PBEsol run on Au3Sn6BiSb2 (C2/m), uniaxially strained by +1.5% along [001] (remark: without LO-TO splitting) finished: ω_max(Γ) = 129 cm⁻¹
r2SCAN+D3(BJ) run on MgCu2SiS4 (I-42m), (001) in-plane biaxial strain of +2.25% (remark: without LO-TO splitting) finished: ω_max(Γ) = 498 cm⁻¹
PBEsol run on AuCuSb (F-43m), cell parameters taken from AuSnSb (remark: without LO-TO splitting) finished: ω_max(Γ) = 79 cm⁻¹
HSE06 run on Nb5Mo3 (P4/mmm), at 4.5 GPa (remark: without LO-TO splitting) finished: ω_max(Γ) = 267 cm⁻¹
SevenNet-l3i5 (machine-learned potential) run on Cu3AsTe2Se2 (C2), +2% uniaxial strain along [001] (remark: without LO-TO splitting) finished: ω_max(Γ) = 195 cm⁻¹
PBEsol run on scheelite-type zirconium orthogermanate, (100) in-plane biaxial strain of -0.8% (remark: without LO-TO splitting) finished: ω_max(Γ) = 774 cm⁻¹ [experiment: unstrained ZrGeO4 (I41/a): highest zone-centre phonon 802 cm⁻¹ (powder, Raman spectroscopy)]
LDA run on fluorite-type cobalt disilicide, shear strain of +2.25% between the [110] and [001] directions (remark: without LO-TO splitting) finished: ω_max(Γ) = 355 cm⁻¹
LDA run on L12 Pd3Sn (Pm-3m), (111) in-plane biaxial strain of +0.75% (remark: without LO-TO splitting) finished: ω_max(Γ) = 212 cm⁻¹
AM05 run on SnGe2Si5 (I-42m) (remark: without LO-TO splitting) finished: ω_max(Γ) = 476 cm⁻¹
PBEsol run on BTaO4 (F-43m) (remark: without LO-TO splitting) finished: ω_max(Γ) = 1145 cm⁻¹
r2SCAN+D3(BJ) run on LuCuO2 (P63/mmc) (remark: without LO-TO splitting) finished: ω_max(Γ) = 751 cm⁻¹
HISS run on Cs2MoCl5 (P4/mmm) (remark: not the ground state; without LO-TO splitting) finished: ω_max(Γ) = 301 cm⁻¹
PET-OMat-S (machine-learned potential) run on MnFe2Si (Fm-3m), uniaxially strained by -0.75% along [001] (remark: without LO-TO splitting) finished: ω_max(Γ) = 343 cm⁻¹
HSE06+D3(BJ) run on tin ditelluride (SnTe2) (R-3m), cell parameters taken from TiTe2 (remark: without LO-TO splitting) finished: ω_max(Γ) = 157 cm⁻¹
PET-OMAD-S (machine-learned potential) run on VIr2Rh (P4/mmm), (110) in-plane biaxial strain of +1% (remark: without LO-TO splitting) finished: ω_max(Γ) = 215 cm⁻¹
HSE06 run on SrLaAg2Ge2 (P-3m1) (remark: without LO-TO splitting) finished: ω_max(Γ) = 176 cm⁻¹
HSE06 run on GdSnN (P4/nmm), 2 GPa (remark: without LO-TO splitting) finished: ω_max(Γ) = 537 cm⁻¹
r2SCAN+rVV10 run on TiV2S4Se2 (P-3m1), cell parameters taken from TiSn2S4Se2 (remark: without LO-TO splitting) finished: ω_max(Γ) = 322 cm⁻¹
r2SCAN run on CdHfN2 (I4_1/amd) (remark: without LO-TO splitting) finished: ω_max(Γ) = 529 cm⁻¹
r2SCAN run on MgHgTe2 (P-4m2), (001) biaxial strain, ε_∥ = +1%, ε_⊥ = 0 (remark: without LO-TO splitting) finished: ω_max(Γ) = 242 cm⁻¹
PET-OMAD-S (machine-learned potential) run on SrZn2PbTeSe3 (Pm) (remark: without LO-TO splitting) finished: ω_max(Γ) = 230 cm⁻¹
MACE-MPA-0 (machine-learned potential) run on PtPdNi2Si2 (P4mm) (remark: without LO-TO splitting) finished: ω_max(Γ) = 423 cm⁻¹
LDA run on ScPd2Cu (P4/mmm) (remark: without LO-TO splitting) finished: ω_max(Γ) = 246 cm⁻¹
PET-MAD-S 1.6 (machine-learned potential) run on Zr2PtCuAl4 (Amm2) (remark: without LO-TO splitting) finished: ω_max(Γ) = 420 cm⁻¹